Calculated properties

According to HSEsol, tetragonal TaO2 (No. 88) ([110], [001] shear strain component = +4.5%) (remark: doubtful: the k-points may have missed a band edge, or a crossing of bands) has a theoretical min. direct gap of 1.494 eV. As measured, TaO2 (P42/mnm) has a band gap of 0.3 eV (film, spectroscopic ellipsometry).
According to PBEsol+D3, C6H4N2O4 (P21/c) has a theoretical min. direct gap of 2.511 eV.
According to DFT-HSE06, cubic BaSi2 (No. 212) (external pressure of 4.5 GPa) has a theoretical min. direct gap of 0.346 eV. Measurements on BaSi2 (Pnma) find a smallest direct gap of 1.39 eV (film, 500 nm, 295 K, direct absorption edge from photocurrent spectrum).
According to DFT-HSE06, triclinic SnC2N2O2 (No. 2) has a theoretical min. direct gap of 4.636 eV.
According to DFT-HSE06, tetragonal CdGa2Te4 (No. 111) (lattice fixed to that of MgGa2Te4) has a theoretical min. direct gap of 1.398 eV and a median optical transition energy E_med of 4.697 eV.
According to DFT-r2SCAN, rhombohedral ordered Na0.8Li0.2I (No. 166) has a theoretical min. direct gap of 4.560 eV.
According to MN15-L, triclinic C12H10N2Te2 (No. 1) has a theoretical min. direct gap of 1.960 eV.
According to DFT-HSE06, trigonal SnPb5Se5Te (No. 156) has a theoretical min. direct gap of 0.688 eV.
At the DFT-HSE06 level, rhombohedral ordered Mg0.8Zn0.2S (No. 160) (+1.5% axial strain along [11-20] at fixed cross-section) shows a theoretical min. direct gap of 3.801 eV, an E_strained − E_unstrained of 1.420 meV/atom and a tension-positive uniaxial stress of 1.470 GPa.
At the evGW0@r2SCAN level, rhombohedral RbLi2InF6 (No. 148) shows a theoretical min. direct gap of 10.28 eV.
According to DFT (LDA), trigonal ScGaAl2O6 (No. 164) (under uniaxial strain of +3% in the [0001] direction) has a theoretical min. direct gap of 3.353 eV.
At the MN12-SX level, α-CF4 (external pressure of 6 GPa) shows a theoretical min. direct gap of 13.05 eV.
At the M06-SX level, trigonal MgHg5Te6 (No. 156) (under uniaxial strain of +1.5% in the [11-20] direction) shows a theoretical min. direct gap of 0.364 eV.
According to SCAN, triclinic C10H10O4S2 (No. 2) (external pressure of 2 GPa) has a theoretical min. direct gap of 3.252 eV.
At the DD-RSH-CAM level, C6H6Br2N2O (P-1) (on the lattice of C6H6I2N2O) shows a theoretical min. direct gap of 5.938 eV.
At the B3LYP level, Y2Se3 (R-3) shows a theoretical min. direct gap of 3.499 eV.
According to ωB97X, Rb2PbTe2 (Ibam) (+0.75% biaxial strain in the (001) plane) has a theoretical min. direct gap of 5.493 eV.
At the evGW0@r2SCAN level, monoclinic C5H8Te3 (No. 15) (external pressure of 6 GPa) shows a theoretical min. direct gap of 0.984 eV.
According to DFT-HSE06, β-WSi2 (under uniaxial strain of -1% in the [0001] direction) has a theoretical min. direct gap of 1.149 eV and a median optical transition energy E_med of 3.807 eV.
According to DFT-HSE06, rhombohedral GeBi2Te4 (No. 166) (under uniaxial strain of -3.6% in the [11-20] direction) has a theoretical min. direct gap of 0.944 eV. Experimentally, unstrained GeBi2Te4 (R-3m) has a band gap of 0.2 eV.
According to HSE06+D3(BJ), C5H5BrNO4Re (P-1) has a theoretical min. direct gap of 4.207 eV.
According to r2SCAN+D3(BJ), monoclinic C4H4N8 (No. 14) has a theoretical min. direct gap of 2.505 eV.
At the HSE06+D3 level, S (P21/c) shows a theoretical min. direct gap of 3.612 eV.
At the SOGGA11-X level, hexagonal ordered InTe0.5Se0.5 (No. 186) shows a theoretical min. direct gap of 2.404 eV.